Simulation summary

Task: estimate the SevenNet-l3i5 (machine-learned potential) result for Mn2IrIn (F-43m).
Answer: K_0 133 GPa

Task: estimate the r2SCAN+D3(BJ) result for montroydite (HgO) (Pnma) (-1.5% uniaxial strain along [100]).
Answer: electron effective mass 1.06 m_e

Task: estimate the MACE-MPA-0 (machine-learned potential) result for CoNi8CuSn2 (#156).
Answer: C11 268.7 GPa, C12 128.7 GPa, C13 106.0 GPa, C33 256.6 GPa and C44 23.16 GPa

Q: What does DFT (r2SCAN) give for PbCd4Te5 (#44)?
A: The ΔE_f is -0.49 eV per atom.

Task: estimate the PET-MAD-S 1.6+D3(BJ) (machine-learned potential) result for SnTeSe4 (C2/m) (remark: without LO-TO splitting).
Answer: highest Γ-point phonon frequency 247 cm^-1

Q: What does WC give for CoOF (cobalt oxyfluoride) (#92) (remark: not the ground state)?
A: The electronic density of states near the Fermi level (within about 0.4 eV) is 0.706 states/eV per atom, the spin polarization near the Fermi level is -40.80 % and the highest spin moment of any atom is 1.655 μB.

Task: estimate the PET-OMAD-S (machine-learned potential) result for NaSbSeTe (#160) (remark: without LO-TO splitting).
Answer: highest Γ-point phonon frequency 177 cm^-1

Q: What does SevenNet-0 (machine-learned potential) give for Cs2NaRuC6N6 (Fm-3m) (remark: without LO-TO splitting)?
A: The highest Γ-point phonon frequency is 2171 cm^-1.

Q: What does rev-vdW-DF2 give for Hf2VSSe5 (#156)?
A: The volume per atom is 22.7 A^3/atom.

Task: estimate the DFT (PBEsol) result for CaCuZnGe2 (I-4m2).
Answer: K_0 79 GPa

Q: What does DFT (PBEsol) give for ZrPdCuIn (#215)?
A: The ΔE_f is -0.53 eV per atom.

Q: What does DFT (r2SCAN) give for In2Si2O7 (indium disilicate) (#12)?
A: The electron effective mass is 0.38 m_e.

Q: What does SevenNet-l3i5 (machine-learned potential) give for P4Te3 (R-3m) (remark: doubtful: it relaxed to a cell whose proportions differ from the given one's by over 8%)?
A: The lowest zone-center optical phonon frequency (negative if imaginary) is -84.58 cm^-1.

Q: What does DFT (r2SCAN) give for Ag2CuAu9 (#12) ((100) biaxial strain, ε = -0.75%)?
A: The longest Ag–neighbour distance in the first coordination sphere is 2.921 Å and the lattice strain Δd/d_0 of the (100) planes is 0.875 %.

Q: What does PBEsol+DMFT give for SrFeRuO6 (#149)?
A: The maximum dynamically screened moment of a d shell in the paramagnetic state is 2.890 μB and the max. instantaneous d moment is 3.136 μB.

Q: What does AM05 give for ZrMnPt2 (#119) (all spins aligned parallel)?
A: The theoretical E_gap is 0.00 eV.

Q: What does DFT (PBEsol) give for Fe2AlB2 (Cmmm)?
A: The a-axis lattice constant is 2.895 Å, the unit-cell parameter b is 11.00 Å, the cell parameter along the c axis is 2.795 Å, the ρ is 5.983 g/cc, the average nearest-neighbor distance is 1.996 Å and the minimum first-shell coordination distance d_min of Al is 2.264 Å.
Experiment gives it a = 2.923, b = 11.046, c = 2.875 Å (diffraction, on the paper's own axes).

Q: What does rev-vdW-DF2 give for SiBr4 (tetrabromosilane) (#15)?
A: The energy at which optical absorption first reaches 10 per micrometre is 4.186 eV, the power reflection coefficient at 589 nm is 11.20 %, the real part of the complex refractive index at 589 nm is 2.006, the k at 589 nm is 0.000, the real part of the complex refractive index at 193 nm is 2.163 and the k at 193 nm is 0.977.

Task: estimate the Stillinger-Weber (force field) result for Cd5ZnSe3Te3 (P3m1).
Answer: volume per atom 29.8 A^3/atom

Q: What does hybrid DFT (HSE06) give for γ-manganese dioxide (#12) (remark: not the ground state)?
A: The magnetic moment per atom is 1.00 Bohr magnetons per atom.

Task: estimate the SevenNet-0 (machine-learned potential) result for In2Ga5As5Sb2 (#160).
Answer: volume per atom 27.2 A^3/atom

Q: What does DFT (r2SCAN) give for Ag8Ni (#139)?
A: The volume per atom is 16.5 A^3/atom.

Q: What does vdW-DF-cx give for Ca6SO2I6 (P-31m)?
A: The C13 is 11.38 GPa, the C33 is 43.50 GPa, the C44 is 11.24 GPa and the Hill-averaged Poisson ratio is 0.273.

Task: estimate the DFT (r2SCAN) result for WAlO4 (#65).
Answer: electronic density of states near the Fermi level (within about 0.4 eV) 0.166 states/eV per atom

Q: What does DFT (PBEsol) give for MoMnRuZn (#216)?
A: The electronic density of states near the Fermi level (within about 0.2 eV) is 0.789 states/eV per atom, the ⟨v_F⟩ is 2.345 10⁵ m/s, the spin polarization near the Fermi level is -76.66 % and the highest spin moment of any atom is 1.046 μB.

Task: estimate the PET-OMat-S (machine-learned potential) result for Mg2Hf2Zr (#139).
Answer: Voigt–Reuss–Hill shear modulus 34.00 GPa, VRH Young's modulus 87.10 GPa, C11 126.1 GPa, C12 22.04 GPa, C13 56.75 GPa and C33 76.64 GPa

Q: What does hybrid DFT (HSE06) give for In3Al2Ga2N2As5 (#8)?
A: The theoretical E_gap is 0.28 eV.

Task: estimate the SevenNet-0 (machine-learned potential) result for Sm2ZnSi (#123) (remark: without LO-TO splitting).
Answer: highest Γ-point phonon frequency 180 cm^-1

Task: estimate the DFT (r2SCAN) result for YGaO3 (#74).
Answer: θ_D from elastic constants 514.2 K

Task: estimate the TASK result for Mg2CrTaN4 (#10).
Answer: magnetic moment per atom 0.00 Bohr magnetons per atom

Q: What does DFT (r2SCAN) give for C9H9ClO3 (#4) (under 1.5 GPa pressure)?
A: The hole effective mass m_h* harmonically averaged over directions is 2.095 m_e.

Task: estimate the hybrid DFT (HSE06) result for Cu2MnAlO4 (#164).
Answer: theoretical E_gap 0.00 eV